Computed values

Stillinger-Weber (force field) gives ordered Hg₀.₂Zn₀.₈Se₀.₈Te₀.₂ [Imm2] a shear modulus (Hill average) of 24.91 GPa, a Young's modulus (Hill average) of 66.22 GPa, a Poisson's ratio (Hill average) of 0.329, a longitudinal speed of sound in a polycrystal of 4.019 km/s, a transverse speed of sound in a polycrystal of 2.027 km/s and an elastic Debye temperature of 232.0 K.
PBEsol predicts that LiNbOsSn [F-43m] has a shear modulus (Hill average) of 80.76 GPa, a Young's modulus (Hill average) of 211.0 GPa, an elastic constant C11 of 253.6 GPa, an elastic constant C12 of 145.1 GPa and an elastic constant C44 of 105.5 GPa.
PBEsol predicts that In1 K1 Mo2 O8 [P3̄m1] has a shear modulus (Hill average) of 15.74 GPa, a Young's modulus (Hill average) of 40.40 GPa, an elastic constant C11 of 80.75 GPa, an elastic constant C12 of 37.69 GPa and an elastic constant C13 of 13.40 GPa.
PET-OMat-S (machine-learned potential) gives Ca3SSe2 [Immm] a shear modulus (Hill average) of 34.37 GPa, a Young's modulus (Hill average) of 83.93 GPa, a Poisson's ratio (Hill average) of 0.221, a longitudinal speed of sound in a polycrystal of 5.333 km/s, a transverse speed of sound in a polycrystal of 3.192 km/s and an elastic Debye temperature of 357.5 K.
PBEsol predicts that Cd4SSeTe2 [P3m1] has a shear modulus (Hill average) of 14.30 GPa, a Young's modulus (Hill average) of 38.95 GPa, an elastic constant C11 of 66.78 GPa, an elastic constant C12 of 38.84 GPa, an elastic constant C13 of 33.79 GPa and an elastic constant C33 of 75.28 GPa.
PBEsol predicts that beta-SnTe has a shear modulus (Hill average) of 30.92 GPa, a Young's modulus (Hill average) of 76.21 GPa, an elastic constant C11 of 137.2 GPa, an elastic constant C12 of 2.61 GPa, an elastic constant C44 of 17.26 GPa and a Poisson's ratio (Hill average) of 0.232. Measurements on it find a shear modulus of 20.8 GPa (isotropic average of measured elastic constants), a Young's modulus of 51.2 GPa (ultrasonic pulse echo), a C11 of 109.3 GPa (cubic, 293 K), a C12 of 2.1 GPa (298 K), a C44 of 9.7 GPa (single crystal) and a Poisson's ratio of 0.267 (isotropic average of measured elastic constants).
PET-OMAD-S (machine-learned potential) predicts that Nb3 Sb1 [Pm3̄n] (pressurized to 4 GPa) has a shear modulus (Hill average) of 89.80 GPa, a Young's modulus (Hill average) of 231.6 GPa, an elastic constant C11 of 332.1 GPa, an elastic constant C12 of 108.8 GPa, an elastic constant C44 of 77.60 GPa and a Poisson's ratio (Hill average) of 0.289.
PET-MAD-S 1.6 (machine-learned potential) predicts that Al6 As1 P3 Sb2 [P3m1] has a shear modulus (Hill average) of 37.25 GPa, a Young's modulus (Hill average) of 94.43 GPa, an elastic constant C11 of 117.4 GPa, an elastic constant C12 of 45.84 GPa, an elastic constant C13 of 34.17 GPa and an elastic constant C33 of 146.8 GPa.
MACE-MPA-0 (machine-learned potential) predicts that Ge1 N4 Sc2 Zn1 [I4̄] has a shear modulus (Hill average) of 42.77 GPa, a Young's modulus (Hill average) of 115.3 GPa, an elastic constant C11 of 152.5 GPa, an elastic constant C12 of 106.0 GPa, an elastic constant C13 of 111.0 GPa and an elastic constant C33 of 184.3 GPa.
PET-OMat-S (machine-learned potential) gives Al1 C1 Y2 [R3̄m] a shear modulus (Hill average) of 39.05 GPa, a Young's modulus (Hill average) of 96.45 GPa, an elastic constant C11 of 129.3 GPa, an elastic constant C12 of 36.06 GPa, an elastic constant C13 of 23.89 GPa and an elastic constant C33 of 120.7 GPa.
PET-MAD-S 1.6 (machine-learned potential) predicts that ScGaO3 [R32] has a shear modulus (Hill average) of 89.65 GPa, a Young's modulus (Hill average) of 234.6 GPa, an elastic constant C11 of 350.0 GPa, an elastic constant C12 of 164.8 GPa, an elastic constant C13 of 128.7 GPa and an elastic constant C33 of 302.3 GPa.
MACE-MPA-0 (machine-learned potential) gives Cu1 In2 Ir1 Mg4 [P6̄m2] a shear modulus (Hill average) of 27.05 GPa, a Young's modulus (Hill average) of 71.43 GPa, an elastic constant C11 of 111.1 GPa, an elastic constant C12 of 75.82 GPa, an elastic constant C13 of 25.42 GPa and an elastic constant C33 of 125.2 GPa.